We ran MACE-MPA-0 (machine-learned potential) on Sc2FeCo3 (R-3m) and found that its elastic constant C44 is 46.79 GPa, its Poisson's ratio (Hill average) is 0.329, its longitudinal speed of sound in a polycrystal is 5.655 km/s, its transverse speed of sound in a polycrystal is 2.853 km/s and its elastic Debye temperature is 396.1 K.
When L12 Ni3Ge (Pm-3m) is calculated with DFT-r2SCAN, the elastic constant C44 is 117.7 GPa, the Poisson's ratio (Hill average) is 0.305, the longitudinal speed of sound in a polycrystal is 6.057 km/s, the transverse speed of sound in a polycrystal is 3.208 km/s and the elastic Debye temperature is 479.3 K. Measurements on it find a C44 of 103 GPa (single crystal).
We ran DFT-PBEsol on Heusler UNi2Sn and found that its elastic constant C44 is 42.31 GPa, its Poisson's ratio (Hill average) is 0.356, its longitudinal speed of sound in a polycrystal is 4.378 km/s, its transverse speed of sound in a polycrystal is 2.068 km/s and its elastic Debye temperature is 273.7 K.
We ran MACE-MPA-0+D3(BJ) (machine-learned potential) on tetragonal Cu2Sb2O2SSe (P4mm, tetragonal) and found that its elastic constant C44 is 44.27 GPa, its Poisson's ratio (Hill average) is 0.327, its longitudinal speed of sound in a polycrystal is 4.539 km/s, its transverse speed of sound in a polycrystal is 2.302 km/s and its elastic Debye temperature is 309.1 K.
We ran rVV10 on tetragonal Fe2CrCSn (P4/mmm, tetragonal) (remark: doubtful) and found that its elastic constant C44 is 90.64 GPa, its magnetocrystalline anisotropy (positive for an easy axis) is 0.096 meV/atom, its magnetocrystalline anisotropy per volume (positive for an easy axis) is 1.278 MJ/m³, its orbital moment of the most magnetic element is 0.010 μB, its Poisson's ratio (Hill average) is 0.281 and its longitudinal speed of sound in a polycrystal is 6.091 km/s.
We ran PET-MAD-S 1.6 (machine-learned potential) on tetragonal TiAg3 (P4/nmm, tetragonal) and found that its elastic constant C44 is 56.58 GPa, its Poisson's ratio (Hill average) is 0.323, its longitudinal speed of sound in a polycrystal is 4.112 km/s, its transverse speed of sound in a polycrystal is 2.105 km/s and its elastic Debye temperature is 271.6 K.
We ran DFT-PBEsol on trigonal PbCdSnSe3 (P3m1, trigonal) and found that its elastic constant C44 is 29.67 GPa, its Poisson's ratio (Hill average) is 0.324, its longitudinal speed of sound in a polycrystal is 3.544 km/s, its transverse speed of sound in a polycrystal is 1.809 km/s and its elastic Debye temperature is 204.7 K.
When trigonal Co4Pt3Ni3 (P3m1, trigonal) is calculated with EAM (force field), the elastic constant C44 is 59.76 GPa, the Poisson's ratio (Hill average) is 0.358, the longitudinal speed of sound in a polycrystal is 4.420 km/s, the transverse speed of sound in a polycrystal is 2.077 km/s and the elastic Debye temperature is 302.1 K.
We ran SevenNet-l3i5 (machine-learned potential) on tetragonal Co2MnGa (P4/mmm, tetragonal) (initially P4/mmm, polymorph 1) (remark: doubtful: it relaxed to a cell whose proportions differ from the given one's by over 8%) and found that its elastic constant C44 is 98.54 GPa, its Poisson's ratio (Hill average) is 0.344, its longitudinal speed of sound in a polycrystal is 5.554 km/s, its transverse speed of sound in a polycrystal is 2.706 km/s and its elastic Debye temperature is 397.2 K. When Co2MnGa (L21 full Heusler, Fm-3m) is measured, the Debye temperature is 360 K (single crystal, calorimetric, specific heat).
We ran PET-MAD-S 1.6 (machine-learned potential) on tetragonal CaPbTe2 (P4/mmm, tetragonal) (at the lattice parameters of CaSnTe2) and found that its elastic constant C44 is 14.03 GPa, its Poisson's ratio (Hill average) is 0.277, its longitudinal speed of sound in a polycrystal is 3.558 km/s, its transverse speed of sound in a polycrystal is 1.976 km/s and its elastic Debye temperature is 205.6 K.
When tetragonal La2Cr2CSi2 (I4/mmm, tetragonal) is calculated with PET-OMat-S (machine-learned potential), the elastic constant C44 is 72.72 GPa, the Poisson's ratio (Hill average) is 0.161, the longitudinal speed of sound in a polycrystal is 5.288 km/s, the transverse speed of sound in a polycrystal is 3.360 km/s and the elastic Debye temperature is 411.3 K.
When cubic LaSi3 (Pm-3m, cubic) is calculated with DFT-PBEsol, the elastic constant C44 is 64.76 GPa.